Calculated properties

crystal, symmetry, system, method, result, experiment
C6H8N8O8, "C2/m, No. 12", at 6 gigapascals, HSE06+D3, volume 8.1 A^3/atom, "C6H8N8O8 (C2/m) at ambient pressure: volume 9.69 Å³/atom (294 K, diffraction)"
Ta2InScO8, "P2, No. 3", -, SevenNet-l3i5 (machine-learned potential), bulk modulus 167 GPa, -
Nb2O5, "C2/m, No. 12", shear strain of +1.12% between the [100] and [010] directions, HSE06 hybrid DFT, electron effective mass m* 0.73 m0, unstrained Nb2O5 (phase not stated): electron mass 3 m_e (density-of-states)
NiMg2SrF8, "P2/m, No. 10", ↑↑ spin arrangement, DFT-LDA, magnetic moment per atom 0.17 μB/atom, -
Ru3CrLa2P4, "P-4m2, No. 115", -, r2SCAN+SOC, electronic DOS in a window of about ±0.2 eV centered on the Fermi energy 0.532 states/eV per atom; maximum spin magnetic moment on a single atom 3.097 Bohr magnetons; largest orbital moment magnitude on any atom 0.029 Bohr magnetons, -
Ba2In3GaO8, P3, -, HSE06 hybrid DFT, volume 18.5 A^3/atom, -
RhTi5, "C2/m, No. 12", -, GGA-PBEsol, volume 15.6 A^3/atom, -
NbHfCaNaO6, "F-43m, No. 216", keeping the NaSrHfNbO6 lattice, r2SCAN meta-GGA, electron effective mass m* 0.53 m0, -
Cd3Be3SeTe5, "P3m1, No. 156", -, HSEsol, electron effective mass m* 0.18 m0, -
Ta3Ag, Pm-3n, -, AM05, volume 17.3 A^3/atom, -
L10 PtNi, "P4/mmm, No. 123", shear strain of +1.5% between the [001] and [100] directions, DFT-LDA, magnetic moment per atom 0.36 μB/atom, "unstrained Ni0.5Pt0.5 (alloy, Fm-3m): saturation moment per atom 0.22 μB (average moment per atom)"
ZnPdZr2, "Fm-3m, No. 225", -, PET-MAD-S 1.6 (machine-learned potential), volume 18.5 A^3/atom, -